C10H22Br2N4O2 (P-1): calculated and measured properties

### Volume
| source | value | notes |
|---|---|---|
| r2SCAN+rVV10 | 8.77 Å³/atom | calculated |
| experiment | 9.05 Å³/atom | 112 K, diffraction |